Simulation summary

SeTi3 (Pm-3n, cubic) / PBEsol / theoretical bandgap 0.00 eV
nickel (Ni) (R-3m, rhombohedral), (0001) surface plane, film thickness 12.0 Å / BEEF-vdW / theoretical bandgap 0.00 eV [experimental value: bulk Ni (Fm-3m): band gap 0 eV (a metal, no gap)]
ordered Ga0.2Al0.8P0.2Sb0.8 (Imm2, orthorhombic) / HSE06 / theoretical bandgap 1.13 eV
Ca2Mg5Y (I4/mmm), (100) surface, 13.3 Å film / HSE06 / theoretical bandgap 0.00 eV
AlBInSb3 (Imm2, orthorhombic), (010) surface plane, film thickness 8.3 Å / HSE06 (remark: doubtful) / theoretical bandgap 0.38 eV
ordered CdSe0.75Te0.25 (Cm, monoclinic) / HSE06@PBE / theoretical bandgap 1.10 eV
Ge5Si (P21, monoclinic) / r²SCAN / theoretical bandgap 0.87 eV
PuRu2Si2 (I4/mmm), (100) surface, 4.1 Å film / HSE06 / theoretical bandgap 0.00 eV
platinum disulfide (PtS2) (R-3m, rhombohedral), two-dimensional crystal, 2 layers thick / LDA (VWN) / theoretical bandgap 1.23 eV [experimental value: PtS2 (1T layered, P-3m1): band gap 1.03 eV (few layers, film, 3.8 nm, 77 K, STS)]
SnS (P4/nmm), (001) surface, 11.8 Å film / HSE06 / theoretical bandgap 1.44 eV [experimental value: bulk SnS (orthorhombic, Pnma): band gap 1.08 eV]
Al5Ti (C2/m, monoclinic) / r²SCAN / theoretical bandgap 0.00 eV
L21 Au2InY, (110) surface plane, film thickness 7.3 Å / HSE06 / theoretical bandgap 0.00 eV
zinc blende tin carbide (F-43m, cubic) / PBEsol / theoretical bandgap 0.81 eV
CoGeZr2 (P21/m, monoclinic), (010) surface plane, film thickness 11.2 Å / HSE06 / theoretical bandgap 0.00 eV
sodium diselenide (NaSe) (P63/mmc, hexagonal), (11-20) surface plane, film thickness 4.7 Å / HSE06 / theoretical bandgap 2.13 eV
platinum pernitride (PtN2), (001)-oriented slab, thickness t ≈ 12 Å / HSE06 / theoretical bandgap 0.00 eV
GeMn3 (Pm-3m, cubic) / WC / theoretical bandgap 0.00 eV [experimental value: GeMn3 (phase not stated): band gap 0 eV (a metal, no gap)]
CaCoSi (P4/nmm, tetragonal), (100) surface plane, film thickness 13.5 Å / HSE06 / theoretical bandgap 0.00 eV
CuIn3 (P21/m, monoclinic), (010) surface plane, film thickness 7.9 Å / HSE06 / theoretical bandgap 0.00 eV
As2La6S (C2/m, monoclinic) / HSE06 / theoretical bandgap 0.00 eV
WVO4 (P-421m), (001) surface, 11.1 Å film / HISS (remark: doubtful) / theoretical bandgap 1.06 eV
Al4As3GaN2 (R3m, rhombohedral), (11-20) surface plane, film thickness 7.3 Å / HISS (remark: doubtful: the cells may differ in a second way, such as a distortion that only some of them made, so their differences needn't come from the stated change) / theoretical bandgap 2.37 eV
OsP4Ru (P2/m, monoclinic), (110) surface plane, film thickness 7.5 Å / HSEsol+SOC / theoretical bandgap 0.00 eV
BiCuS2 (Fdd2, orthorhombic), (100) surface plane, film thickness 9.5 Å / LDA / theoretical bandgap 0.76 eV [experimental value: bulk BiCuS2 (Pnma): band gap 1.65 eV (approximate value)]
ordered AlAs0.375P0.125Sb0.5 (C2, monoclinic) / evGW@r2SCAN / theoretical bandgap 1.81 eV
Al2Co3Hf3InIr3 (Imm2, orthorhombic) / HISS / theoretical bandgap 0.00 eV
GeSi3C (R-3m), (11-20) surface, 7.2 Å film / HSE06 / theoretical bandgap 0.00 eV
Cl6PoRb2 (I4/m, tetragonal) / BEEF-vdW / theoretical bandgap 3.56 eV
Al2CaPt (R3m, rhombohedral), (11-20) surface plane, film thickness 8.6 Å / HSE06 / theoretical bandgap 0.00 eV
HfPV2 (Cmcm, orthorhombic), (100) surface plane, film thickness 8.3 Å / HSE06 / theoretical bandgap 0.00 eV
Mo3PtS2Se2Te4 (Cm, monoclinic) / WC / theoretical bandgap 0.00 eV
Sr2CoTcO6 (I4/m), (100) surface, 8.2 Å film / HSE06 (remark: not the ground state) / theoretical bandgap 1.41 eV